First-principles data

formula & space group & system & functional & remark & result & expt. \\
\hline
V2GaC & P63/mmc & interstitial Cu & r²SCAN & - & binding energy of an extra copper atom to the host lattice -1.98 eV; relaxation volume of one Cu interstitial 11.9 Å³; Δμ$_{tot}$ of the cell upon incorporation of a single Cu atom 0.00 Bohr magnetons & - \\
Ti & Fm-3m & - & r²SCAN & - & volume 17.5 A^3/atom & Ti (P63/mmc): volume 17.66 Å³/atom (diffraction) \\
MnTa$_{44}$B$_{90}$ & C2/m, #12 & - & r²SCAN & - & volume 9.1 A^3/atom & - \\
Ca2AuGa7 & P4mm & - & r²SCAN & - & volume 19.7 A^3/atom & - \\
Co$_2$Zr$_4$N & Fd$\bar{3}$m, #227 & - & r²SCAN & - & elongation of the equilibrium morphology 1; flatness of the minimum-surface-energy crystal shape 1; surface energy weighted by Wulff facet area fractions 2.11 J/m^2; nanoparticle formation energy (size 5 nm) -0.464 eV/atom; sphericity Ψ of the equilibrium particle shape 0.98 & - \\
wurtzite MgTe & - & - & the study of doping limits (r2SCAN, against HSE06's band edges) & - & n-type doping limit below the CBM -0.05 eV; p-type pinning energy relative to the VBM 0.14 eV; higher of the two doping limits, each measured into the gap from its band edge 0.14 eV & - \\
Sn$_4$MnTi & P6$_2$22, #180 & - & r²SCAN & - & volume 21.8 A^3/atom & - \\
AlNa$_3$P$_2$(010) surface & Ibam, #72 & - & r2SCAN+rVV10 & - & surface formation energy 0.44 J/m^2 & - \\
Ni3In2O8 & C2/m & - & r²SCAN & - & largest site-resolved magnetic moment 1.57 Bohr magnetons; magnetization 0.00 T; E(lowest non-FM order) − E(FM) -3 meV per magnetic atom & - \\
NiMgSiO$_4$(010) surface & Imma, #74 & - & r2SCAN+U & - & surface formation energy 1.98 J/m^2 & - \\
InAsO$_3$ & R3m, #160 & - & HSE & - & n-type Fermi surface complexity factor N$_v$*K* from HSE06 1; smallest principal electron effective mass (HSE06) 0.43 m₀; HSE06 electron effective mass along the heaviest direction 0.57 m₀; HSE06 minimum direct CB1–CB2 splitting near the CBM 2.34 eV; assured Fermi surface complexity factor for electrons from HSE06 1; assured electron density-of-states effective mass (HSE06) 0.47 m₀ & - \\
Sn$_2$NiSc$_3$ & Pnma, #62 & - & r²SCAN & - & bulk elastic modulus 81 GPa & - \\
LaNb2Ge2 & I4/mmm & (116) surface & r²SCAN & - & WF 3.69 eV & - \\
NbLa$_2$O$_5$(210) surface & Pnma, #62 & - & r²SCAN & perhaps lowered by a distortion & surface formation energy 0.56 J/m^2 & - \\
In$_4$GeS$_4$ & Pa$\bar{3}$, #205 & Hg at the In position & the study of a defect (r2SCAN, along one configuration coordinate) & - & full width at half maximum of the defect emission at 300 K 0.34 eV; HR factor of the defect 15.2 & - \\
AlNb$_2$C MAX phase & - & - & r²SCAN & - & bulk elastic modulus 186 GPa & bulk modulus 208 GPa (powder, synchrotron X-ray diffraction in diamond-anvil cell) \\
Sr$_4$BaO$_5$ & R$\bar{3}$m, #166 & - & r²SCAN & - & volume 17.9 A^3/atom & - \\
PdAsSe(100) surface & P2$_1$3, #198 & sites: 1 & RPA, on RPBE's structures & - & E$_{ads}$(H) from the RPA 0.05 eV; RPA adsorption energy of CO -0.21 eV; adsorption energy difference (H minus CO) in the random phase approximation 0.26 eV & - \\
IrLuSr$_2$O$_6$ & P2$_1$/c, #14 & - & r²SCAN & - & shear modulus 66 GPa; Young's modulus E 174 GPa & - \\
ZrTe$_3$ & P2$_1$/m, #11 & - & optB86b-vdW & - & net magnetization 0.00 μB per atom & - \\
B2 RuTi(211) surface & - & - & r²SCAN & - & surface formation energy 2.98 J/m^2 & - \\
Zn4Se3S & P-43m & gap: G0W0, wavelength: 589, thickness: 500 & G0W0@r2SCAN & - & calculated G0W0 band gap to which the spectrum is shifted 2.89 eV & - \\
Al$_6$Fe$_5$ & Immm, #71 & - & r²SCAN & - & shear modulus 79 GPa; Young's modulus E 198 GPa & - \\
PbThN & P4/nmm & - & HSE06 (on a learned potential's structures, which DFT didn't relax again where its forces were small, with any size correction from that potential's own relaxations, and in HSE06's lattice) & - & HSE06 diffusion barrier for interstitial copper along the most favourable path 0.892 eV & - \\
Pt$_5$AgS$_8$(100) surface & F$\bar{4}$3m, #216 & - & r²SCAN & - & surface formation energy 0.57 J/m^2 & - \\
Al$_8$Ge & I4/mmm, #139 & interstitial Ne atom & r²SCAN & sensitive to the k-mesh, with the framework broken & binding energy of an extra neon atom to the host lattice -4.28 eV & - \\
PdBe3 & I4/mmm & (112) surface & r²SCAN & on (112), O next to Be, H to Be and Pd & r2SCAN energy of H$_2$O fragments coadsorbed on neighboring sites -2.35 eV & - \\
CuMg$_6$Li$_2$ & P$\bar{6}$2m, #189 & - & r²SCAN & - & net magnetization 0.00 μB per atom & - \\
W$_3$NbNa$_2$K$_2$O$_{12}$(111) surface & Pmm2, #25 & - & r²SCAN & - & surface formation energy 1.20 J/m^2 & - \\
CrAl$_{15}$Zn$_8$O$_{32}$ & R$\bar{3}$m, #166 & - & r2SCANh & the magnetic order is undecided & net magnetization 0.05 μB per atom & - \\
Ni$_5$Mn$_{24}$(001) surface & C2, #5 & - & r²SCAN & - & surface formation energy 1.46 J/m^2 & - \\
CrVO4-type FePO$_4$ & - & - & r2SCAN, quasi-harmonic to first order & - & average linear CTE at 300 K (r2SCAN) 9.1 ×10⁻⁶ K⁻¹; mean linear CTE (300–1000 K, r2SCAN) 10.5 ×10⁻⁶ K⁻¹; average Grüneisen parameter at 300 K (r2SCAN) 1.07; r2SCAN thermal pressure coefficient at 300 K 2.67 MPa/K & - \\